DFT-r2SCAN run on lonsdaleite (C) in P63/mmc, +0.8% biaxial strain in the (0001) plane finished: atomic volume = 5.7 Å³ per atom [experiment: unstrained C (P63/mmc): volume = 5.66 Å³/atom (diffraction)]
DFT (LDA) run on InN in F-43m finished: atomic volume = 15.3 Å³ per atom [experiment: InN (P63mc): volume = 15.39 Å³/atom (diffraction)]
PBE+D3(BJ) run on TaSSe in P-6m2 finished: atomic volume = 20.1 Å³ per atom
DFT-PBEsol run on Rb2S in Pnma finished: atomic volume = 34.1 Å³ per atom [experiment: Rb2S (Fm-3m): volume = 37.31 Å³/atom (diffraction)]
SCAN run on h-ScN finished: atomic volume = 13.4 Å³ per atom [experiment: ScN (Fm-3m): volume = 11.46 Å³/atom (diffraction)]
DFT-r2SCAN run on ZrNbCN in P4mm, +3% uniaxial strain parallel to [001] finished: atomic volume = 12.0 Å³ per atom
PET-OMat-S (machine-learned potential) run on SrAs2O6 in P-31m finished: atomic volume = 13.0 Å³ per atom
PBE+D4 run on K3SbTe4 in I-43m finished: atomic volume = 37.5 Å³ per atom
SevenNet-0 (machine-learned potential) run on MgZnGe2O6 in R3, +0.8% uniaxial strain along [0001] finished: atomic volume = 10.3 Å³ per atom
CHGNet 0.3.0 (machine-learned potential) run on MgCd3Sn4O8 in P3m1 finished: atomic volume = 17.1 Å³ per atom
rev-vdW-DF2 run on ScBN2 in P-6m2 finished: atomic volume = 15.2 Å³ per atom
non-SCC DFTB (tight binding) run on SiO2 in C2, -0.75% biaxial strain in the (001) plane finished: atomic volume = 16.1 Å³ per atom [experiment: unstrained SiO2 (P3121): volume = 12.58 Å³/atom (diffraction)]